DFT results

When cubic spinel zinc indate is calculated with SevenNet-0 (machine-learned potential), the V/N is 13.3 A^3/atom.
When GeBi2S2Te2 (R3m, rhombohedral) is calculated with DFT-LDA, the V/N is 26.8 A^3/atom.
When PdAu (R-3m) is calculated with PET-MAD-S 1.6 (machine-learned potential), the V/N is 16.3 A^3/atom.
When NiAl3 (Pnma) is calculated with DFT (PBEsol), the V/N is 14.4 A^3/atom.
When GaFe2As (P2_1, monoclinic) is calculated with PET-OMat-S (machine-learned potential), the V/N is 12.8 A^3/atom.
We ran r2SCAN meta-GGA on In3AlN4 (Pm-3m, cubic) and found that its V/N is 11.8 A^3/atom.
When Sc2GaBN4 (Aem2, orthorhombic) is calculated with DFT (PBE), the V/N is 10.9 A^3/atom.
When LiPSe2 (Cc, monoclinic) is calculated with DFT (PBE), the V/N is 22.0 A^3/atom.
When Ga3In3Sb2As4 (Cm, monoclinic) is calculated with r2SCAN meta-GGA, the V/N is 27.6 A^3/atom.
We ran DFT (PBE) on Ga2Al3InN6 (Pm, monoclinic) and found that its V/N is 11.8 A^3/atom.
When NiIr2RuSi8 (P2/m, monoclinic) is calculated with PET-OMat-S (machine-learned potential), the V/N is 15.0 A^3/atom.
When TiTaGe2Si2 (C2) is calculated with PET-MAD-S 1.6 (machine-learned potential), the V/N is 15.0 A^3/atom.
We ran SevenNet-l3i5 (machine-learned potential) on ilmenite magnesium metastannate and found that its V/N is 11.7 A^3/atom.
When silver orthothiophosphate (Ag3PS4) (Pmn2_1, orthorhombic) is calculated with MACE-MPA-0 (machine-learned potential), the V/N is 22.2 A^3/atom. As measured, it has a volume of 21.32 Å³/atom (diffraction).
When Zn3CdSe4 (P-43m, cubic) is calculated with PET-OMat-S (machine-learned potential), the V/N is 25.1 A^3/atom.
We ran DFT (PBEsol) on silicon ditelluride (SiTe2) (I-42d, tetragonal) and found that its V/N is 32.1 A^3/atom.
When GeCSi3 (Cm, monoclinic) is calculated with DFT (PBEsol), the V/N is 16.3 A^3/atom.
We ran DFT (PBEsol) on silver fluoborate (AgBF4) (Cmcm, orthorhombic) and found that its V/N is 13.5 A^3/atom. Measurements on AgBF4 (Pnma) find a volume of 12.09 Å³/atom (diffraction).
When AlGa2As3 (P3m1, trigonal) is calculated with DFT (PBE), the V/N is 23.8 A^3/atom.
When Mo2ZrHfS8 (Pm, monoclinic) is calculated with PBE+D3(BJ), the V/N is 19.0 A^3/atom.
We ran rigid-ion Morse (force field) on Sn2CaSrO6 (I-42m, tetragonal) and found that its V/N is 12.9 A^3/atom.
When Ga2SeS (P6_3mc, hexagonal) is calculated with SevenNet-0+D3(BJ) (machine-learned potential), the V/N is 23.2 A^3/atom.
When cubic cadmium monosulfide (F-43m, cubic) is calculated with PET-OMat-S (machine-learned potential), the V/N is 26.1 A^3/atom. Experiment gives CdS (F-43m) a volume of 24.81 Å³/atom (diffraction).
We ran DFT (PBEsol) on copper tantalum selenide (Cu3TaSe4) (P-43m, cubic) and found that its V/N is 22.0 A^3/atom.